We ran r²SCANh on InGaN2 (P3m1) (-3% uniaxial strain along [0001], other dimensions held) and found that its theoretical smallest direct gap is 1.576 eV, its energy relative to the unstrained cell is 13.09 meV/atom and its uniaxial stress, positive in tension is -10.31 GPa. Measurements on In0.5Ga0.5N (alloy, wurtzite, P63mc) find a band gap of 1.75 eV (film, 295 K, optical absorption).